Computed values

Within MS2, cubic perovskite CoRbF3 is found to have a calculated band-gap energy of 2.38 eV.
Cs4Ge(P2Se6)2 in Pca21 was studied in RPBE (remark: it relaxed far from the starting structure), where its calculated band-gap energy equals 1.57 eV. Experimentally, Cs4Ge(P2Se6)2 (orthorhombic) has a band gap of 2.0 eV.
Pr3Ga3Ge2O10S3 in P-62c was studied in DFT (PBEsol) (remark: 4f levels left out), where its calculated band-gap energy equals 3.08 eV.
orthorhombic HfSrO3 in Pnma (r2SCAN-optimized structure) was studied in CAM-B3LYP, where its calculated band-gap energy equals 9.03 eV. Measurements on HfSrO3 (Pnma) find a band gap of 6.1 eV (film, spectroscopic ellipsometry).
Within LC-ωPBE, monoclinic Hg3Bi2S2Cl8 in C2/m (geometry from r2SCAN plus rVV10 nonlocal correlation) is found to have a calculated band-gap energy of 8.96 eV. In experiments on it, the optical gap is 3.26 eV (at an unstated temperature, by optical measurement).
Ag3CuS2 in I41/amd was studied in HSEsol, where its calculated band-gap energy equals 0.90 eV. Experiment gives Ag3CuS2 (I41/amd) a band gap of 1.05 eV (jalpaite, 298 K, direct).
orthorhombic Ag2GeS3 in Cmc2_1 (r2SCAN-optimized structure) was studied in DD-r²SCANH with spin-orbit coupling, where its calculated band-gap energy equals 1.80 eV. Experimentally, it has a band gap of 1.98 eV (optical absorption edge).
Within evGW0, antiferroelectric orthorhombic NbNaO3 in Pbcm (r2SCAN-optimized structure) is found to have a calculated band-gap energy of 4.43 eV. In experiments on it, the optical gap is 3.5 eV (at an unstated temperature, by electron energy-loss spectroscopy, on a polycrystal).
Within B3LYP, MnAl2O4 spinel in Fd-3m is found to have a calculated band-gap energy of 4.88 eV.
Within r²SCAN+D3, hexagonal Na2O2 in P-62m is found to have a calculated band-gap energy of 2.54 eV.
Within DFT (PBE), orthorhombic FeLa4Sb2S10 in Pbcm is found to have a calculated band-gap energy of 0.08 eV. In experiments on FeLa4Sb2S10 (phase not stated), the optical gap is 1.0 eV.
Within B3LYP, cubic ZnS2 in Pa-3 (r2SCAN-optimized structure) is found to have a calculated band-gap energy of 2.90 eV. In the lab, it shows a band gap of 2.7 eV.
Within B3LYP, CoSb2O6 in P42/mnm is found to have a calculated band-gap energy of 1.95 eV. In the lab, it shows an optical gap of 1.82 eV (powder, UV-visible spectroscopy).
Within RPBE, triclinic Fe2B2O5 in P-1 is found to have a calculated band-gap energy of 0.33 eV. When it is measured, the band gap is 3.6 eV (absorption edge from diffuse reflectance).
tetragonal AlAgTe2 in I-42d was studied in B3LYP, where its calculated band-gap energy equals 2.21 eV. Experiment gives it a band gap of 2.35 eV (chalcopyrite).
rhombohedral SrNa2GeS4 in R3c (r2SCAN-optimized structure) was studied in GLLB-SC, where its calculated band-gap energy equals 4.84 eV. As measured, it has an optical gap of 3.8 eV (at an unstated temperature, from the absorption edge).
1T-ZrSe2 in P-3m1 (on the r2SCAN+rVV10 structure) was studied in G₀W₀@r²SCAN, where its calculated band-gap energy equals 1.23 eV. Experimentally, ZrSe2 (P-3m1) has a band gap of 1.18 eV.
Within HSEsol, rock-salt BaO in Fm-3m is found to have a calculated band-gap energy of 3.08 eV. Experimentally, it has a band gap of 3.98 eV (NaCl structure, 2 K, direct, at X).
scheelite-type MoPbO4 (r2SCAN-optimized structure) was studied in G₀W₀@r²SCAN, plus r²SCAN's shift by spin-orbit coupling, where its calculated band-gap energy equals 4.25 eV.
Within revPBE, NaSmP2S6 in P21/c (remark: 4f levels left out) is found to have a calculated band-gap energy of 2.83 eV.
monoclinic FeK2Ge3Se8 in P2_1 (geometry from r2SCAN plus rVV10 nonlocal correlation) was studied in PBE0, where its calculated band-gap energy equals 2.88 eV. As measured, FeK2Ge3Se8 (P21) has a band gap of 1.95 eV (monoclinic).
Within hybrid DFT (HSE06), Si (r2SCAN-optimized structure) is found to have a calculated band-gap energy of 1.14 eV. In the lab, it shows a band gap of 1.12 eV (diamond cubic, 300 K, absorptance spectroscopy with Tauc analysis).
Within r²SCAN0, orthorhombic MnGdO3 is found to have a calculated band-gap energy of 3.12 eV. In the lab, it shows an optical gap of 1.2 eV (roughly, taken as an indirect gap, at an unstated temperature, from a Tauc plot of absorption, on a sol-gel sample).
zircon VErO4 was studied in B3LYP (remark: 4f levels left out), where its calculated band-gap energy equals 4.77 eV.
Within r²SCANh, nine-layer rhombohedral RuBaO3 is found to have a calculated band-gap energy of 1.20 eV.
Within HISS, Pb2(VO)3(SeO3)5 in Pnma (on the r2SCAN+U structure) is found to have a calculated band-gap energy of 4.97 eV. When Pb2(VO)3(SeO3)5 (orthorhombic) is measured, the band gap is 3.14 eV.
Within CAM-B3LYP, beta-GeS2 in P2_1/c (geometry from r2SCAN plus rVV10 nonlocal correlation) is found to have a calculated band-gap energy of 6.33 eV. Experimentally, GeS2 (amorphous, glass) has an optical gap of 3.2 eV (approximate).
Within PBE0, MnP-type IrSi in Pnma is found to have a calculated band-gap energy of 0.00 eV.
trigonal Bi2Cs3I6Cl3 in P-3m1 (geometry from r2SCAN plus rVV10 nonlocal correlation) was studied in G₀W₀@r²SCAN, plus r²SCAN's shift by spin-orbit coupling, where its calculated band-gap energy equals 2.75 eV. Experimentally, Bi2Cs3I6Cl3 (P-3m1) has an optical gap of 2.07 eV.
dolomite CaMg(CO3)2 in R-3 was studied in DFT (r2SCAN), where its calculated band-gap energy equals 5.87 eV.
Within vdW-DF2, Bi2O2Se in I4/mmm is found to have a calculated band-gap energy of 0.21 eV.
Within r²SCAN0, CsCl-type AuCs in Pm-3m (r2SCAN-optimized structure) is found to have a calculated band-gap energy of 2.03 eV. Measurements on it find an optical gap of 2.6 eV (optical absorption).